First-principles data

When tetragonal SnZrTi₂O₈ (I-4) is calculated with rigid-ion Morse (force field), the average volume per atom is 11 Å3/atom.
We ran PET-OMat-S (machine-learned potential) on trigonal Zn₃MgO₄ (P3m1) (-1.6% (0001) biaxial strain) and found that its average volume per atom is 12 Å3/atom.
When A15 V3Pt (Pm-3n) (+3% uniaxial strain along [001]) is calculated with DFT-LDA, the DOS within ~0.2 eV of E_F is 1.418 states/eV per atom.
We ran DFT (PBE) on rhombohedral FeCo (R-3m) and found that its DOS within ~0.2 eV of E_F is 1.296 states/eV per atom, its Fermi-surface average of v_F is 2.718 10⁵ m/s, its DOS spin polarization near E_F is -21.15 % and its largest local spin magnetic moment μ_spin is 2.284 μ_B. In the lab, FeCo (Pm-3m) shows an ordered moment of 2.9 μB (for Fe, ordered alloy, neutron diffraction and magnetometer).
We ran DFT (PBEsol) on rhombohedral MgPbSSe (R3m) and found that its density ρ is 6.210 g cm⁻³, its average nearest-neighbor distance is 2.760 angstrom, its lattice constant a is 3.984 angstrom, its c-axis lattice parameter is 20.00 angstrom and its ⟨d_NN⟩ (Mg site, 6-fold coordination) is 2.709 angstrom.
When Li4CaB2O6 (Pnnm) (+1.5% biaxial strain in the (100) plane) is calculated with DFT (PBE), the calculated band gap E_g is 4.7 eV.
We ran r2SCAN+rVV10 on monoclinic HfY₂GeO₇ (Cm) (at a pressure of 10 GPa) and found that its calculated band gap E_g is 3.0 eV.
When orthorhombic Cd₂Mg₂Se₃Te (Pmm2) is calculated with DFT (PBE) (remark: doubtful), the directional harmonic mean hole mass ⟨1/m_h*⟩⁻¹ is 0.637 m₀.
When fluoroperovskite caesium calcium fluoride (-1% (001) biaxial strain) is calculated with MACE-MPA-0+D3(BJ) (machine-learned potential), the average volume per atom is 19 Å3/atom.
We ran PBE+SOC on trigonal Ga₂NP (P3m1) and found that its DOS within ~0.2 eV of E_F is 0.087 states/eV per atom.
When tiemannite (mercuric selenide) (+2.4% (111) biaxial strain) is calculated with r2SCAN meta-GGA, the average volume per atom is 30 Å3/atom. Experimentally, unstrained HgSe (F-43m) has a volume of 28.15 Å³/atom (diffraction).
When rhombohedral Ti₈C₅ (R-3m) (uniaxially strained by -0.75% along [0001]) is calculated with RPBE, the DOS within ~0.4 eV of E_F is 0.501 states/eV per atom.
When ZrWMo2Si4 (Pmm2) is calculated with DFT (PBE), the DOS within ~0.2 eV of E_F is 0.473 states/eV per atom.
When tetragonal SnCs₂GeBr₆ (P4/m) is calculated with DFT-LDA (remark: doubtful: the gap is so narrow that the bands may be inverted), the directional harmonic mean hole mass ⟨1/m_h*⟩⁻¹ is 0.032 m₀.
When In3AlGa2N6 (P31m) (-3% uniaxial strain along [0001]) is calculated with MACE-MPA-0 (machine-learned potential), the ΔE vs. the undeformed cell is 9.873 meV atom⁻¹ and the σ (uniaxial, tension positive) is -7.588 GPa.
When tetragonal Sn₃Ca₂BaO₉ (P4/mmm) is calculated with SCAN, the average electron effective mass is 0.23 m₀.